Computed values

Ta4WTi (P4/mmm)
functional: WC
DOS near E_F (about ±0.2 eV): 1.463 states/eV per atom

Na3HgF6 (R3), at 8 GPa
functional: DFT-r2SCAN
remark: doubtful: the average over energy may be far from the value at the Fermi level itself, and can even change the other way
DOS near E_F (about ±0.2 eV): 0.970 states/eV per atom

Hf2VMo2 (R-3m), uniaxial strain ε = +2.4% along [11-20]
functional: vdW-DF3-opt2
DOS near E_F (about ±0.2 eV): 1.124 states/eV per atom

Sc5N4 (R-3m)
functional: rVV10
DOS near E_F (about ±0.2 eV): 0.324 states/eV per atom

Ni2Al (Fd-3m)
functional: DFT (LDA)
DOS near E_F (about ±0.2 eV): 1.147 states/eV per atom

ScV2B6 (P6/mmm)
functional: r2SCAN-L
DOS near E_F (about ±0.2 eV): 0.322 states/eV per atom

Hf4ZnSnC2 (P-6m2)
functional: LDA+SOC
DOS near E_F (about ±0.2 eV): 0.475 states/eV per atom

YAuCuSi2 (I-4m2)
functional: DFT-PBEsol
DOS near E_F (about ±0.2 eV): 0.207 states/eV per atom
Voigt–Reuss–Hill shear modulus: 66.36 GPa
Hill-averaged Young's modulus: 170.2 GPa
elastic tensor component C11: 202.0 GPa
elastic tensor component C12: 69.69 GPa
elastic tensor component C13: 101.3 GPa

TiFeNiAl (F-43m)
functional: DFT (LDA)
DOS near E_F (about ±0.2 eV): 0.850 states/eV per atom
Fermi-surface average of v_F: 2.682 10⁵ m/s
maximum site-projected spin moment: 0.000 μ_B

WV4C5 (P-6m2), at the lattice parameters of WMo4C5
functional: optB86b-vdW
DOS near E_F (about ±0.2 eV): 0.732 states/eV per atom
spin polarization near the Fermi level: -16.50 %
maximum site-projected spin moment: 0.637 μ_B

ZrNbN2 (P4/mmm), +2.25% shear strain between [110] and [001]
functional: optB88-vdW
DOS near E_F (about ±0.2 eV): 0.463 states/eV per atom
Fermi-surface average of v_F: 8.044 10⁵ m/s
energy relative to the unstrained structure: 1.620 meV per atom
shear stress component: 2.192 GPa

Sc2Al2BiSb (I4mm)
functional: DFT-PBEsol
DOS near E_F (about ±0.2 eV): 0.431 states/eV per atom

Ti4Nb3 (R-3m)
functional: SCAN
DOS near E_F (about ±0.2 eV): 1.482 states/eV per atom

RuIrGa2 (Fm-3m)
functional: DFT-HSE06
DOS near E_F (about ±0.2 eV): 0.190 states/eV per atom

Sr2Mn3As2O2 (I-4m2)
functional: DFT-HSE06
DOS near E_F (about ±0.2 eV): 0.091 states/eV per atom
spin polarization near the Fermi level: -2.97 %
maximum site-projected spin moment: 4.360 μ_B
measured: Sr2Mn3As2O2 (I4/mmm): ordered moment = 3.4 μB (for Mn in the Mn₂As₂ layers, at 4 K, by neutron diffraction)

Hf2MoAg (Fm-3m)
functional: SCAN
DOS near E_F (about ±0.2 eV): 0.679 states/eV per atom
Fermi-surface average of v_F: 4.635 10⁵ m/s